With N12, we obtain for ordered In0.5Sc0.5N (P3m1, no. 156) an average volume per atom of 13.8 Å³/atom.
Calculations on InBiS2 (R-3m) (+2.4% biaxial strain in the (0001) plane) with DFT-PBEsol yield an average volume per atom of 26.1 Å³/atom.
Calculations on uranium trisilicide (USi3) (Pm-3m, no. 221) (ε_biax = +0.5% in the (001) plane) with PET-OMat-S (machine-learned potential) yield an average volume per atom of 16.3 Å³/atom. Measurements on unstrained USi3 (Pm-3m) find a volume of 16.36 Å³/atom (diffraction).
With rVV10, we obtain for C12H12Se4 (C2/m, no. 12) (at 4.5 GPa) an average volume per atom of 9.9 Å³/atom.
With DFT-PBEsol, we obtain for trirutile nickel tantalate an average volume per atom of 11.2 Å³/atom. Experiment gives NiTa2O6 (P42/mnm) a volume of 11.33 Å³/atom (diffraction).
With MACE-MPA-0 (machine-learned potential), we obtain for Pd2Au2Sn (P3m1, no. 156) an average volume per atom of 19.7 Å³/atom.
With PET-OMat-S (machine-learned potential), we obtain for Rh6PdCu (C2/m, no. 12) (ε_biax = -0.75% in the (001) plane) an average volume per atom of 13.8 Å³/atom.
With DFT-r2SCAN, we obtain for cobalt digermanide (CoGe2) (P4_2/mnm, no. 136) (ε_biax = +2% in the (001) plane) an average volume per atom of 16.8 Å³/atom.
Calculations on carbon diselenide (CSe2) (P4_2/mnm, no. 136) with vdW-DF3-opt2 yield an average volume per atom of 30.0 Å³/atom.
With DFT-r2SCAN, we obtain for Ta5WMn4 (P4/mmm) (at 6 GPa) an average volume per atom of 14.4 Å³/atom.
With DFT-PBEsol, we obtain for ZrCu4Mg (F-43m) an average volume per atom of 14.1 Å³/atom.
Calculations on Mg3NbIr4 (P4/mmm) with r2SCAN+SOC yield an average volume per atom of 15.0 Å³/atom.
Calculations on CsLaSTe (R3m, no. 160) (ε_biax = -2.4% in the (0001) plane) with DFT-HSE06 yield an average volume per atom of 36.5 Å³/atom.
Calculations on Pb3Ge5Se2Te6 (Cm, no. 8) (-1% uniaxial deformation along [100]) with DFT-r2SCAN yield an average volume per atom of 29.6 Å³/atom.
With DFT-r2SCAN, we obtain for Pb2SiC (R3m, no. 160) an average volume per atom of 21.8 Å³/atom.
With PET-OMAD-S (machine-learned potential), we obtain for HfScCu2Si2 (P2_1/m, no. 11) (ε_biax = -2.4% in the (100) plane) an average volume per atom of 14.6 Å³/atom.
Calculations on ZnAl3AsTe4 (P1, no. 1) with DFT-r2SCAN yield an average volume per atom of 29.1 Å³/atom.
Calculations on stannite-type Cu2HgSnS4 with DFT (LDA) yield an average volume per atom of 20.2 Å³/atom.
With DFT-r2SCAN, we obtain for ZrTa3Pt2Ge4 (P1) (P1 order with 44% unlike pairs) an average volume per atom of 16.8 Å³/atom.
With DFT-r2SCAN, we obtain for Ca3NbFe2S9 (P-3m1, no. 164) an average volume per atom of 21.0 Å³/atom.
With rev-vdW-DF2, we obtain for TeSe2 (P4_12_12, no. 92) an average volume per atom of 30.3 Å³/atom.
Calculations on ordered MoS0.5Se1.5 (P3m1, no. 156) (ε_biax = -3% in the (0001) plane) with PET-OMat-S+D3(BJ) (machine-learned potential) yield an average volume per atom of 18.3 Å³/atom.
With DFT-r2SCAN, we obtain for TiSn3S6Se2 (C2) (+1.6% biaxial strain in the (100) plane) an average volume per atom of 24.2 Å³/atom.
Calculations on C3H20N4O10 (Fmm2, no. 42) (at 4 GPa) with r2SCAN+D3(BJ)-ATM yield an average volume per atom of 7.0 Å³/atom. Measurements on C3H20N4O10 (Fmm2) at ambient pressure find a volume of 8.10 Å³/atom (diffraction).
With DFT-PBEsol, we obtain for A15 V3Ni (-1% uniaxial deformation along [111]) an average volume per atom of 12.2 Å³/atom.
Calculations on Ge2HgS2Te (P-3m1) with DFT-r2SCAN yield an average volume per atom of 22.3 Å³/atom.
Calculations on Sc4NiAu2Ga (R-3m, no. 166) with DFT-HSE06 yield an average volume per atom of 18.5 Å³/atom.
Calculations on V2CoNiSi2 (P-4m2, no. 115) (ε_biax = +0.5% in the (001) plane) with MACE-MPA-0 (machine-learned potential) yield an average volume per atom of 13.7 Å³/atom.
With PET-MAD-S 1.6 (machine-learned potential), we obtain for silver dicyanamide (AgC2N3) (Pnma, no. 62) (at 2 GPa) an average volume per atom of 13.1 Å³/atom. When AgC2N3 (Pnma) at ambient pressure is measured, the volume is 14.53 Å³/atom (diffraction).
Calculations on Ca2Al2Te5 (P-3m1, no. 164) (ε_biax = +1.6% in the (0001) plane) with rev-vdW-DF2 yield an average volume per atom of 33.5 Å³/atom.
With DFT (LDA), we obtain for zinc selenide (ZnSe) (P6_3/mmc, no. 194) an average volume per atom of 21.7 Å³/atom. When ZnSe (F-43m) is measured, the volume is 22.55 Å³/atom (diffraction).
Calculations on Pd2CuSn (P4/mmm, no. 123) with HSEsol yield an average volume per atom of 14.9 Å³/atom.